First-principles data

When InTe in P63/mmc is calculated with PBE+D3(BJ), the formation enthalpy is -0.27 eV/atom. In the lab, InTe (I4/mcm) shows a formation enthalpy of -17.2 kcal/mol (298 K).

When InGa$_3$TeSe$_3$ in P3m1 (uniaxial strain ∥ [11$\bar{2}$0]: +2%) is calculated with PET-OMat-S+D3(BJ) (machine-learned potential), the lowest Γ-point phonon frequency excluding acoustic modes (imaginary reported as negative) is 16.20 cm^-1.

We ran SevenNet-0+D3(BJ) (machine-learned potential) on LiInO$_2$ in P4$_1$2$_1$2 and found that its modulus of rigidity (Hill average) is 21.72 GPa, its Young's modulus E in the Hill approximation is 58.83 GPa, its C$_{11}$ is 81.02 GPa, its C$_{12}$ is 61.03 GPa, its C$_{13}$ is 53.34 GPa and its C$_{33}$ is 110.9 GPa.

When ordered MoS$_{1.25}$Se$_{0.75}$ in Pm is calculated with PBE+D3(BJ), the V/N is 18.3 Å3/atom.

When rutile MgF$_2$ in P4$_2$/mnm is calculated with SevenNet-0 (machine-learned potential), the V/N is 11.3 Å3/atom. Measurements on it find a volume of 10.87 Å³/atom (diffraction).

We ran PET-OMat-S (machine-learned potential) on a sheet of BiSbSe2Te and found that its lowest Γ-point phonon frequency excluding acoustic modes (imaginary reported as negative) is 43.35 cm^-1.

When ordered Sn$_{0.375}$Si$_{0.125}$Ge$_{0.5}$ in Cm (-0.5% (001) biaxial strain) is calculated with r2SCAN, the ΔE vs. the undeformed cell is 0.486 meV/atom and the mean in-plane stress σ$_∥$ (positive = tensile) is -0.587 GPa.

We ran PBEsol on Ca2WReO6 in Fm-3m and found that its calculated band-gap energy is 0.00 eV.

We ran LDA on Bi$_2$CdS$_4$ in I$\bar{4}$2d (at a pressure of 6 GPa) and found that its calculated band-gap energy is 0.47 eV.

We ran r2SCAN on Zr2Ge2SeO in P4mm and found that its formation enthalpy is -1.30 eV/atom.

When ordered Hg$_{0.5}$Zn$_{0.5}$Al$_3$ in P4/mmm is calculated with r2SCAN, the density of states N(E) averaged over approximately E$_F$ ± 0.2 eV is 0.336 states/eV per atom.

When In$_2$AlP$_2$As in P3m1 is calculated with PBEsol (remark: without LO-TO splitting), the maximum zone-center phonon frequency (no LO-TO splitting) is 370 cm^-1.

When Co$_2$SnWO$_7$ in Cm is calculated with PBEsol, the maximum site-projected spin moment is 2.480 μ_B.

We ran SevenNet-l3i5 (machine-learned potential) on Mg2Pt2TlHgSi2 in P3m1 (+0.8% biaxial strain in the (0001) plane) and found that its ΔE vs. the undeformed cell is 1.100 meV/atom and its mean in-plane stress σ$_∥$ (positive = tensile) is 1.083 GPa.

When SnO$_2$ in P3$_1$21 is calculated with GW (G0W0 from PBE), the calculated band-gap energy is 2.93 eV. Measurements on SnO2 (phase not stated) find a band gap of 3.5 eV (approximate value, undoped n-type).

When rock-salt CaTe in Fm-3m (-2% uniaxial strain along [001]) is calculated with PBEsol, the calculated E$_g$ (direct) is 2.405 eV.

When MoSiC$_2$ in P6$_3$mc (+2% biaxial strain parallel to (0001), zero out-of-plane strain) is calculated with PBE (remark: doubtful), the density of states N(E) averaged over approximately E$_F$ ± 0.2 eV is 0.344 states/eV per atom.

When zinc-blende GaAs in F-43m (-3% uniaxial strain along [001]) is calculated with GFN1-xTB (tight binding), the ΔE vs. the undeformed cell is 3.567 meV/atom and the uniaxial tensile stress (negative in compression) is -1.524 GPa.

When InAlO$_3$ in R32 is calculated with PBE (remark: doubtful), the m$_h$* (harmonic average over directions) is 1.669 m_0.

We ran vdW-DF-cx on Li$_2$PbSn in P4/mmm (remark: doubtful: the k-mesh, or the interpolation on it, may be too coarse) and found that its density of states N(E) averaged over approximately E$_F$ ± 0.2 eV is 0.393 states/eV per atom and its mean magnitude of the group velocity on the Fermi surface is 10.02 10⁵ m/s.

When BC8 C (+1.2% (110) biaxial strain) is calculated with Tersoff (force field), the V/N is 5.5 Å3/atom. Experimentally, unstrained C (Fd-3m) has a volume of 5.67 Å³/atom (diffraction).

When bcc Co is calculated with PBE, the theoretical density is 8.849 g/cc, the mean NN distance is 2.431 angstrom, the length of lattice vector a is 2.807 angstrom and the closest interatomic contact involving cobalt is 2.431 angstrom. Measurements on it find a = 2.827 Å (bcc). Measurements on Co (α) find a density of 8.9 g/cm³ (293 K).

We ran WC on cubic LaTiO$_3$ (-2.4% (001) biaxial strain) and found that its V/N is 11.7 Å3/atom. In the lab, unstrained LaTiO3 (Pm-3m) shows a volume of 12.05 Å³/atom (diffraction).

When Pb2FeBiO6 in Fm-3m is calculated with LDA+U (remark: not the ground state; doubtful), the density of states N(E) averaged over approximately E$_F$ ± 0.2 eV is 0.193 states/eV per atom and the DOS spin polarization near E$_F$ is 25.57 %.